Meep, on r²SCAN with the gap of HSE06 run on Ni5Cs6F16 in Cmce, No. 64 finished: WGP extinction ratio at 365 nm = 0.0 dB, wire-grid polarizer transmittance at 365 nm = 97 %
r²SCAN run on Be4Pt5Mg in P4/mmm, No. 123 finished: cell volume per atom = 12.2 Å3/atom
HSE06 run on YZr4O9 in P1 finished: birefringence Δn (λ = 193 nm, HSE06 bands) = 0.100, HSE06 refractive index at 193 nm = 2.63
r²SCAN, Reuss's bound at 300 K run on NiCo3Si8 in Pm-3m, No. 221 finished: bulk modulus in the Reuss approximation at T = 300 K from the r2SCAN meta-GGA = 185.6 GPa
r²SCAN run on Ga4Sc4O11 in P1, No. 1 finished: ε∞ (r2SCAN) = 5.38
r²SCAN run on Gd2ICl5 in Pm, No. 6 finished: cell volume per atom = 29.0 Å3/atom
r²SCAN+rVV10 with independent particles and G0W0's gap run on MgZn4Te5 in P3m1 finished: variation of the optical absorption onset with polarisation = 0.13 eV, electronic contribution to the relative permittivity at the independent-particle level = 6.53, maximum theoretical power conversion efficiency (PCE) of a solar absorber layer 30 nm thick = 1.6 %, absorption coefficient at 589 nm = 0.00 per μm
HSE06 run on cinnabar (mercury sulfide) finished: calculated minimum direct band gap = 2.26 eV [observed: band gap = 2.27 eV (roughly, an optical gap, at an unstated temperature)]
time-dependent r²SCAN run on IrMgY4 in F-43m, No. 216 finished: position of the main maximum of −Im(1/ε) in TD-DFT = 12.8 eV
HSE06 run on ZnCd3S4 in P-43m, No. 215 finished: calculated minimum direct band gap = 2.37 eV, calculated band-gap energy (incl. SOC) = 2.35 eV
DD-r²SCANH with spin-orbit coupling run on WSrN3 in C2/m, No. 12 finished: calculated electronic band gap = 2.42 eV
r²SCAN run on Ta4GaTe4Se4 in F-43m, No. 216 (remark: the magnetic order is undecided) finished: magnetic moment = 0.07 Bohr magnetons per atom
r²SCAN run on BaPt2Sn2 in P21/m finished: calculated density = 10.47 g/cc, E_compound − E_competing phases = -49 meV/atom, atomization energy per atom = 4.85 eV per atom, electronic DOS g(EF) = 0.43 per eV per atom
r²SCAN+rVV10, from the Fermi surface run on C14 Be2Mo finished: mean intraband plasma frequency = 3.76 eV
Boltzmann equation in r²SCAN run on Mg3TeO6 (magnesium orthotellurate) in R-3, No. 148 finished: r2SCAN BTE coherent share of κ_lat at 300 K = 7.21 %, lattice thermal conductivity anisotropy ratio κ_max/κ_min at 300 K (BTE, r2SCAN) = 1.00, smallest principal value of the lattice thermal conductivity tensor at 300 K from the Boltzmann transport equation with r²SCAN = 8.35 W/m-K, average phonon broadening relative to mode frequency at 300 K from the BTE with the r2SCAN functional = 1.63 %, mean κ_lat at T = 300 K obtained by solving the phonon Boltzmann equation with r2SCAN force constants = 8.36 W/m-K, direction-averaged κL (r2SCAN, 300 K, 20 nm grains) = 3.48 W/m-K
r²SCAN+rVV10 run on Al2Sn4O10(O2) in P-1 finished: incompressibility = 76 GPa
r²SCAN+U run on Ba2CuSi2O7 in P-421m finished: largest atom-resolved magnetic moment = 0.73 μB, magnetisation μ0M = 0.00 T, lowest energy among non-FM spin configurations, referenced to FM = -4 meV per magnetic atom
r²SCAN run on BiTi3Te in P21/m, No. 11 finished: cell volume per atom = 21.7 Å3/atom
r²SCAN+rVV10 run on Y3GeTe2(010) slab in Immm, No. 71 finished: work function φ = 3.12 eV
r²SCAN run on Ag3Au2Sn in R32 finished: incompressibility = 108 GPa
r²SCAN run on TaGeSi in P3212, No. 153 finished: unscreened plasma frequency ωp from the r²SCAN functional = 3.68 eV, r2SCAN square-wire resistivity ρ (w = 8 nm, T = 300 K) = 49.1 uOhm cm, r2SCAN electron-phonon resistivity at 77 K in the Ziman approximation = 6.42 uOhm cm, r2SCAN Drude scattering time τ at 300 K = 7.7 fs, temperature coefficient of resistivity (TCR) due to electron-phonon scattering at 300 K = 0.376 % per K, ρ_max/ρ_min over crystal directions in r2SCAN = 1.48
r²SCAN run on Sr2Pd4In3 in Cmce finished: magnetic moment = 0.00 Bohr magnetons per atom
r²SCAN run on stannite ZnCu2SiTe4 finished: ε∞ (r2SCAN) = 10.83
r²SCAN run on Ti6C3O2 in C2/m finished: calculated density = 4.98 g/cc, E_compound − E_competing phases = -40 meV/atom, atomization energy per atom = 6.83 eV per atom, electronic DOS g(EF) = 0.31 per eV per atom
r²SCANh run on Ca5Ge3O11 in P-1, No. 2 finished: formation enthalpy = -2.73 eV per atom
HSE06+MBD-FI run on PdTeCl2 in P-1, No. 2, scheme: MBD-FI, parts: layers finished: exfoliation energy at the HSE06+MBD-FI level = 11.3 meV Å⁻²
PBEsol, with HSE06's band energies run on HfAg4Te4 in I-42m, No. 121 finished: acoustic-phonon contribution to the hole resistivity, to the nearest 5% = 0.00 %, hole transport relaxation time τh = 46 fs, c-axis hole mobility (tetragonal, trigonal or hexagonal crystal) = 87 cm²/Vs, μh (best axis, full matrix elements) = 110 cm²/Vs, thermopower magnitude at a hole density of 10¹⁸ cm⁻³ from the same model = 470 μV K⁻¹, m*_DOS,h (HSE06 bands) = 1.15 m0
anisotropic Eliashberg theory in r²SCAN run on Ga8Cu3Ca3 in Immm, No. 71 finished: anisotropic Migdal–Eliashberg critical temperature Tc (r²SCAN, SOC-corrected where applicable) = 0.0 K
HSE06 run on antifluorite magnesium silicide finished: calculated minimum direct band gap = 2.54 eV, calculated density = 2.00 g/cc, E_compound − E_competing phases = -68 meV/atom [observed: smallest direct gap = 2.17 eV (roughly, at 77 K, by reflectivity), density = 1.99 g/cm³ (300 K)]
r²SCAN+rVV10 run on GaMgAgSe3 in Cm, No. 8 (remark: without LO-TO splitting) finished: highest phonon wavenumber at q = 0 (without LO–TO splitting) = 308 cm^-1
r²SCANh run on ErInO3 in P63cm finished: high-frequency dielectric constant ε∞ = 3.87, lowest Γ-point optical vibrational wavenumber = 64 cm^-1, highest Γ-point phonon frequency including LO–TO splitting = 663 cm^-1
r²SCAN run on Cu2TmGe2 in I4/mmm, No. 139, wavelength: 710, thickness: 10 finished: b* value = 1, CIE 1976 a,b chroma = 4, solar-weighted absorptance of a planar surface = 44 %, visible light transmission (VLT) at 10 nm film thickness = 31 %, spectral width of the hyperbolic region = 0.00 eV, ΔR between polarizations at 710 nm = 9 points